## NaInSb₂ (P2₁, No. 4)
hybrid DFT (HSE06) results
calculated Eg^dir: 1.23 eV

## Nb₂SnB (P6₃/mmc, No. 194)
DFT (PBEsol) results
phonon-limited resistivity along the most conductive direction at 300 K: 16.76 μΩ·cm
resistivity anisotropy ρ_max/ρ_min: 1.45
phonon-limited electrical resistivity at 77 K from the Ziman formula: 2.42 μΩ·cm
phonon-limited temperature coefficient of resistivity α (300 K): 0.394 % per K
Drude relaxation time at 300 K: 12.1 fs
plasma frequency (PBEsol): 4.65 eV

## copper(II) titanate (CuTiO₃) (P-1, No. 2)
r²SCAN+U, with HSE06's ε∞ results
static dielectric constant ε0: 21.4

## rhombohedral Bi2Se3 (R-3m)
r²SCAN+rVV10 results
volume per atom: 29.1 Å3/atom
experimental value: volume 28.38 Å³/atom (diffraction)

## GeNb₂Te₄ (P-1, No. 2)
r²SCAN+rVV10 results
shear modulus μ: 26 GPa
Young's modulus E: 64 GPa

## CdZn₂S₃ (Cc, No. 9)
DFT (r2SCAN) results
net magnetization: 0.00 Bohr magnetons per atom

## ordered Na₀.₅Li₀.₅Ca₂SbO (Pmm2, No. 25)
r²SCAN+rVV10 results
ρ: 3.56 g/cm^3
signed distance to the hull of all other phases (positive above): 93 meV per atom
cohesive energy: 4.14 eV per atom

## yttrium orthoarsenate (YAsO₄) (P2₁/c, No. 14)
DFT (r2SCAN) results
phonon thermal conductivity κph in the direction where it is highest, from the Boltzmann equation with r2SCAN at 300 K: 3.32 W m⁻¹ K⁻¹
phonon thermal conductivity divided by linear expansion coefficient at 300 K from r2SCAN: 0.46 MW/m

## Li₃MgGeP₃(100) surface (C222₁, No. 20)
DFT (r2SCAN) results
VBM depth below vacuum: 5.58 eV

## OsAs₂P₂ (P2₁/c, No. 14)
DFT (r2SCAN) results
formation energy from the elements: -0.26 eV per atom

## Po₂Te₃ (R-3m, No. 166)
r²SCAN+rVV10 results
volume per atom: 33.6 Å3/atom

## NbZn₂Ga (P4/mmm, No. 123)
DFT (r2SCAN) results
ρ: 8.14 g/cm^3
signed distance to the hull of all other phases (positive above): -24 meV per atom
cohesive energy: 3.37 eV per atom
total DOS at the Fermi energy: 0.20 per eV per atom